Computed values

We ran MACE-MPA-0 (machine-learned potential) on TaCoNi (Cmcm) and found that its enthalpy of formation is -0.27 eV/atom.
When NbMo2Se2Te4 (P3m1) is calculated with HSE06 (remark: doubtful: it includes the strain energy of another functional's geometry), the enthalpy of formation is -0.54 eV/atom.
When MgZnSiAl2 (I4mm) is calculated with r²SCAN+SOC, the enthalpy of formation is 0.01 eV/atom.
We ran optPBE-vdW on MgCu2GeTe4 (Amm2) (remark: doubtful: it includes the strain energy of another functional's geometry) and found that its enthalpy of formation is -0.23 eV/atom.
We ran r2SCAN on K3Mg2F7 (I4/mmm) and found that its enthalpy of formation is -3.50 eV/atom.
We ran HSE06+D3(BJ) on WSnS4 (Pmmn) (remark: doubtful: it includes the strain energy of another functional's geometry) and found that its enthalpy of formation is -0.38 eV/atom.
We ran rVV10 on VWS3Se (P3m1) and found that its enthalpy of formation is -0.83 eV/atom.
When Fe2Ni7 (P-62m) is calculated with r2SCAN, the enthalpy of formation is -0.01 eV/atom.
When Ge2Ga2Te5 (P-3m1) is calculated with TM (remark: doubtful: it includes the strain energy of another functional's geometry), the enthalpy of formation is -0.14 eV/atom.
We ran r²SCAN+D3(BJ)-ATM on LiNbO3 (R3m) and found that its enthalpy of formation is -2.70 eV/atom. In the lab, LiNbO3 (rhombohedral, R3c) shows a formation enthalpy of -1342 kJ/mol, or -2.782 eV/atom (powder, 298 K, oxide melt solution calorimetry with thermochemical cycle).
When NiPtZn10 (Imm2) is calculated with HSE06 (remark: doubtful: it includes the strain energy of another functional's geometry), the enthalpy of formation is -0.21 eV/atom.
We ran SCAN+rVV10 on BiGaWO6 (P312) and found that its enthalpy of formation is -1.96 eV/atom.
When Ti3Ag3Ir2 (R-3m) is calculated with r2SCAN, the enthalpy of formation is -0.08 eV/atom.
When CoNi3SiGe (P-6m2) is calculated with r2SCAN, the enthalpy of formation is -0.28 eV/atom.
When Ti4Mn (I4/m) is calculated with LDA (remark: doubtful: it includes the strain energy of another functional's geometry), the enthalpy of formation is -0.12 eV/atom.
We ran r²SCAN+rVV10 on C10H10Au2Cl2N2S2 (P-1) and found that its enthalpy of formation is -0.08 eV/atom.
We ran PBEsol on CdPbAs2 (Amm2) and found that its enthalpy of formation is 0.10 eV/atom.
We ran PET-OMat-S (machine-learned potential) on Rh2Co (C2/m) and found that its enthalpy of formation is 0.04 eV/atom.
When TiCo5 (F-43m) is calculated with LAK (remark: doubtful: it includes the strain energy of another functional's geometry), the enthalpy of formation is -0.06 eV/atom.
We ran PET-OMat-S (machine-learned potential) on CrSe (Cmcm) and found that its enthalpy of formation is -0.28 eV/atom.
When Pb7SSe5Te (R3m) is calculated with SCAN+rVV10 (remark: doubtful: it includes the strain energy of another functional's geometry), the enthalpy of formation is -0.54 eV/atom.
When Sc2CoAs (Amm2) is calculated with PBEsol, the enthalpy of formation is -0.85 eV/atom.
When SbGa3N2P2 (P3m1) is calculated with r2SCAN, the enthalpy of formation is -0.03 eV/atom.
We ran PBEsol on KTlI2 (R-3m) and found that its enthalpy of formation is -1.18 eV/atom.